First-principles data

With GFN1-xTB (tight binding), we obtain for GeSi₂ in Imma, no. 74 (at 6 GPa) a volume of 21 Å³ per atom.
With CHGNet 0.3.0 (machine-learned potential), we obtain for MoReO₆ in P42₁2, no. 90 (remark: doubtful) a volume of 14 Å³ per atom.
With DFT (PBE), we obtain for NiRuSi₄ in R-3m, no. 166 a volume of 14 Å³ per atom.
In the lab, unstrained Ni6BSi2 (P-62m) shows a volume of 10.38 Å³/atom (diffraction). With DFT (PBEsol), we obtain for Ni₆BSi₂ in P-62m, no. 189 (+1.6% uniaxial strain along [0001]) a volume of 10 Å³ per atom.
Calculations on rock-salt scandium monobismuthide with PET-OMAD-S (machine-learned potential) yield a volume of 26 Å³ per atom.
With DFT (PBE), we obtain for cobalt monoaluminide in P-6m2, no. 187 a volume of 12 Å³ per atom.
With SevenNet-l3i5 (machine-learned potential), we obtain for TiZrSi₂ in Pmc2₁, no. 26 (-1.2% biaxial strain in the (001) plane) a volume of 16 Å³ per atom.
In the lab, TaAl3 (I4/mmm) shows a volume of 15.75 Å³/atom (293 K, diffraction). With DFT (r2SCAN), we obtain for D022 TaAl3 in I4/mmm a volume of 16 Å³ per atom.
With DFT (PBEsol), we obtain for PdCoGe₂ in P2₁, no. 4 (-3% biaxial strain in the (001) plane) a volume of 14 Å³ per atom.
Calculations on PdScC₂ in P4/nmm, no. 129 with DFT (PBE) yield a volume of 12 Å³ per atom.
Calculations on Nb₃TaP₄ in Pmm2, no. 25 (+2.4% biaxial strain in the (010) plane) with MACE-MPA-0 (machine-learned potential) yield a volume of 16 Å³ per atom.
Calculations on AlGaIn₂N₄ in Cm, no. 8 with GFN1-xTB (tight binding) yield a volume of 15 Å³ per atom.
Calculations on Au₂Mn in I4/mmm, no. 139 (-1.5% biaxial strain in the (001) plane) with DFT (PBEsol) yield a volume of 16 Å³ per atom.
With PET-MAD-S 1.6 (machine-learned potential), we obtain for SnGeO₄ in Cmmm, no. 65 (+1% uniaxial strain along [001]) a volume of 11 Å³ per atom.
With DFT-LDA, we obtain for Mg6CdZnO8 in Cmmm a volume of 10 Å³ per atom.
In the lab, Li2AgSn (F-43m) shows a volume of 17.58 Å³/atom (diffraction). With DFT (r2SCAN), we obtain for Li2AgSn in F-43m a volume of 18 Å³ per atom.
In the lab, unstrained GaLaBaO4 (P212121) shows a volume of 15.42 Å³/atom (diffraction). Calculations on GaLaBaO₄ in I4mm, no. 107 (-1.5% uniaxial strain along [001]) with MACE-MPA-0+D3(BJ) (machine-learned potential) yield a volume of 14 Å³ per atom.
Calculations on Ti₂CaSr₂O₇ in I4mm, no. 107 with SevenNet-0 (machine-learned potential) yield a volume of 13 Å³ per atom.
Calculations on Pt₂S₂SeTe in Cm, no. 8 (-3% uniaxial strain along [100]) with DFT-LDA yield a volume of 19 Å³ per atom.
When unstrained SrF2 (Fm-3m) is measured, the volume is 16.26 Å³/atom (diffraction). Calculations on strontiofluorite (strontium difluoride) (+1.5% biaxial strain in the (001) plane) with MACE-MPA-0 (machine-learned potential) yield a volume of 17 Å³ per atom.
Calculations on Zn₃Mg₂O₅ in Imm2, no. 44 with DFT (r2SCAN) yield a volume of 12 Å³ per atom.
Measurements on CdIn2S4 (Fd-3m) find a volume of 22.48 Å³/atom (diffraction). Calculations on spinel CdIn₂S₄ with CHGNet 0.3.0 (machine-learned potential) yield a volume of 24 Å³ per atom.
Experimentally, unstrained Si3N4 (P63/m) has a volume of 10.39 Å³/atom (150 K, diffraction). Calculations on beta-trisilicon tetranitride (+0.8% uniaxial strain along [0001]) with MACE-MPA-0 (machine-learned potential) yield a volume of 11 Å³ per atom.
Calculations on Al8P3As5 in R3m (-1% biaxial strain in the (0001) plane) with DFT (PBEsol) yield a volume of 22 Å³ per atom.